Calculated properties

We ran r²SCAN on Mg4CuZn (I422) and found that its ρ(300 K) is 6 μΩ-cm.

We ran GGA-PBEsol on the Ba-Sr-Zn compound Ba2Sr2Zn (P4/mmm) (remark: doubtful) and found that its ρ(300 K) is 105 μΩ-cm.

We ran r²SCAN on the Mo-Al compound MoAl5 (P-62m) and found that its ρ(300 K) is 30 μΩ-cm.

When Zr2W2C3 (zirconium tungsten carbide) (Imm2) (lattice parameters set to Ti2W2C3 values) is calculated with r²SCAN, the ρ(300 K) is 35 μΩ-cm.

We ran GGA-PBEsol on Sc2SiTe (R3m) and found that its ρ(300 K) is 31 μΩ-cm.

We ran r²SCAN on the V-Mo compound V3Mo2 (R-3m) and found that its ρ(300 K) is 14 μΩ-cm.

When TaNiSi (tantalum nickel silicide) (F-43m) ((001) biaxial strain, ε = +1%) is calculated with GGA-PBEsol, the ρ(300 K) is 61 μΩ-cm.

When ZrPdGe2 (zirconium palladium germanide) (P4/nmm) (lattice parameters set to ZrAuGe2 values) is calculated with r²SCAN, the ρ(300 K) is 56 μΩ-cm.

We ran r²SCAN on In2GaTe3 (P-3m1) (+1% biaxial strain in the (0001) plane) and found that its ρ(300 K) is 39 μΩ-cm.

When MgScCu (I4mm) is calculated with GGA-PBEsol, the ρ(300 K) is 19 μΩ-cm.

We ran GGA-PBEsol on La3SnN (Imm2) and found that its ρ(300 K) is 114 μΩ-cm.

When Hf2ZrAlC4 (hafnium zirconium aluminum carbide) (Pmmm) is calculated with GGA-PBEsol, the ρ(300 K) is 25 μΩ-cm.

When CuAuTe2 (copper gold telluride) (P3m1) is calculated with r²SCAN, the ρ(300 K) is 40 μΩ-cm.

We ran GGA-PBEsol on Ti2Zr4N3 (Cm) and found that its ρ(300 K) is 118 μΩ-cm.

We ran GGA-PBEsol on Si3C (P-4m2) (remark: doubtful) and found that its ρ(300 K) is 59 μΩ-cm.

We ran r²SCAN on the Ni-Cu compound NiCu2 (P-3m1) and found that its ρ(300 K) is 3 μΩ-cm.

When the Nb-Al compound NbAl (Cm) is calculated with r²SCAN, the ρ(300 K) is 128 μΩ-cm.

When InCuSb (F-43m) is calculated with GGA-PBEsol (remark: doubtful: two programs disagree under PBEsol), the ρ(300 K) is 11 μΩ-cm.

We ran GGA-PBEsol on ordered W0.5Mo0.5 (P42/mmc) and found that its ρ(300 K) is 18 μΩ-cm.

We ran r²SCAN on BaCu2Si (barium copper silicide) (P63/mmc) and found that its ρ(300 K) is 23 μΩ-cm.

When the Mo-Cu compound MoCu2 (I4/mmm) is calculated with r²SCAN (remark: doubtful), the ρ(300 K) is 11 μΩ-cm.

We ran r²SCAN on the Sr-Ni-Cu compound Sr2NiCu (Amm2) and found that its ρ(300 K) is 18 μΩ-cm.

When the Sc-Ni-Al compound ScNi2Al (P63/mmc) is calculated with GGA-PBEsol, the ρ(300 K) is 23 μΩ-cm.

We ran GGA-PBEsol on ScHf5 (P-62m) and found that its ρ(300 K) is 38 μΩ-cm.

When the Ba-Sr-Cu compound BaSr2Cu (P4mm) is calculated with r²SCAN, the ρ(300 K) is 41 μΩ-cm.

When Pd2GaSi (P4/mmm) is calculated with r²SCAN, the ρ(300 K) is 20 μΩ-cm.

When Ba3Ca (Cmmm) is calculated with r²SCAN, the ρ(300 K) is 52 μΩ-cm.

In experiments on Ti2AlC (P63/mmc), the resistivity is 23 μΩ cm (300 K). When Ti2AlC (R-3m) is calculated with GGA-PBEsol, the ρ(300 K) is 15 μΩ-cm.

Measurements on unstrained V2AlC (P63/mmc) find a resistivity of 25 μΩ cm (300 K). We ran GGA-PBEsol on V2AlC MAX phase (P63/mmc) (-1% biaxial strain in the (10-10) plane) and found that its ρ(300 K) is 15 μΩ-cm.

We ran GGA-PBEsol on the Y-Ti-Mo-Ir compound YTiMoIr2 (I-4m2) and found that its ρ(300 K) is 27 μΩ-cm.

When La2AuSi (lanthanum gold silicide) (Amm2) is calculated with GGA-PBEsol, the ρ(300 K) is 109 μΩ-cm.

We ran r²SCAN on the Sc-Zr-Rh compound Sc4ZrRh (P4/mmm) and found that its ρ(300 K) is 79 μΩ-cm.